Calculations on Sn2AlLa9 (P4/mmm) with DFT (r2SCAN) yield a bulk modulus of 41 GPa. With DFT (r2SCAN), we obtain for GaZn2Mg2 (Immm) a bulk modulus of 63 GPa. Calculations on Co2GeS4 (Fd-3m) with DFT (r2SCAN) yield a bulk modulus of 100 GPa. Calculations on Cu2TiGa (Fm-3m) with DFT (r2SCAN) yield a bulk modulus of 151 GPa. With DFT (r2SCAN), we obtain for TiLuSi (P4/nmm) a bulk modulus of 102 GPa. With DFT (r2SCAN), we obtain for V6SiAs (Pm-3) a bulk modulus of 207 GPa. Calculations on BaCu2O2 (I41/amd) with DFT (r2SCAN) yield a bulk modulus of 76 GPa. Calculations on Sr3Zn4Ga4 (Immm) with DFT (r2SCAN) yield a bulk modulus of 50 GPa. Calculations on SmMgPt (P-62m) with DFT (r2SCAN) yield a bulk modulus of 87 GPa. Calculations on PtPdNb2 (Cmmm) with DFT (r2SCAN) yield a bulk modulus of 227 GPa. Calculations on Pt2BaSb (R-3m) with r2SCAN+rVV10 yield a bulk modulus of 78 GPa. With DFT (r2SCAN), we obtain for MnAu5 (Cmmm) a bulk modulus of 143 GPa. Calculations on ZnPd2Mn (I4/mmm) with DFT (r2SCAN) yield a bulk modulus of 151 GPa. Calculations on GdKTe2 (R-3m) with r2SCAN+rVV10 yield a bulk modulus of 31 GPa. With DFT (r2SCAN), we obtain for HfRh2Ba3O9 (P-3m1) a bulk modulus of 173 GPa. Calculations on InAuSe2 (P-421m) with r2SCAN+rVV10 yield a bulk modulus of 31 GPa. With DFT (r2SCAN), we obtain for Zn3Ni2La4 (P2/m) a bulk modulus of 51 GPa. With r2SCAN+U+rVV10, we obtain for KFeBr3 (Pnma) a bulk modulus of 25 GPa. With DFT (r2SCAN), we obtain for SnMgLaCa (F-43m) a bulk modulus of 40 GPa. With DFT (r2SCAN), we obtain for Zn2Ni2Y (I4/mmm) a bulk modulus of 113 GPa. With DFT (r2SCAN), we obtain for PdCrO4 (Cmmm) a bulk modulus of 249 GPa. Calculations on Ru2Sr2Si2C (C2/m) with DFT (r2SCAN) yield a bulk modulus of 71 GPa. With r2SCAN+rVV10, we obtain for bismuth disulfide (P21) a bulk modulus of 39 GPa. Experimentally, BiS2 (monoclinic high-pressure phase, C2/m) has a bulk modulus of 35.5 GPa (powder XRD in diamond anvil cell). With DFT (r2SCAN), we obtain for La2MgAg2 (P4/mbm) a bulk modulus of 52 GPa.